Simulation summary

According to DFT (PBEsol), Al$_{2}$GaO$_{6}$Sc [R3, No. 146] (uniaxial [0001] strain of +1.5%) has a volume of 9.6 Å³/atom.

Experiment gives Ge (Fd-3m) a volume of 22.63 Å³/atom (diffraction). According to LAK, Ge has a volume of 24.3 Å³/atom.

According to DFT (PBEsol), HgSTe$_{4}$ [Pmmn, No. 59] (at 6 gigapascals) has a volume of 25.1 Å³/atom.

According to DFT (PBEsol), O$_{4}$TiZr [C2/m, No. 12] has a volume of 13.2 Å³/atom.

At the SevenNet-0 (machine-learned potential) level, ZrGe2SiO8 [P1] shows a volume of 18.4 Å³/atom.

Measurements on BInSc3 (Pm-3m) at ambient pressure find a volume of 18.96 Å³/atom (diffraction). At the DFT-LDA level, antiperovskite BInSc$_{3}$ [Pm-3m, No. 221] (at 6 gigapascals) shows a volume of 18.2 Å³/atom.

In experiments on unstrained AgAlS2 (P3m1), the volume is 18.14 Å³/atom (diffraction). At the PBE+D3(BJ) level, AgAlS$_{2}$ [P3m1, No. 156] (uniaxial [1-100] strain of -1%) shows a volume of 17.9 Å³/atom.

At the PET-OMat-S (machine-learned potential) level, Bi$_{3}$Ni$_{2}$ [P-3m1, No. 164] shows a volume of 23.1 Å³/atom.

At the GFN1-xTB (tight binding) level, inverse spinel Ga$_{2}$MgO$_{4}$ [Imma, No. 74] shows a volume of 10.6 Å³/atom.

At the r2SCAN+D3(BJ) level, yellow I$_{3}$In shows a volume of 44.0 Å³/atom.

According to PBE+D3(BJ), S$_{8}$Se$_{2}$Sn$_{3}$V$_{2}$ [P3m1, No. 156] (-3% isotropic strain within the (0001) plane) has a volume of 20.0 Å³/atom.

According to rVV10, Ge$_{2}$SbScTe$_{5}$ [P3m1, No. 156] has a volume of 30.5 Å³/atom.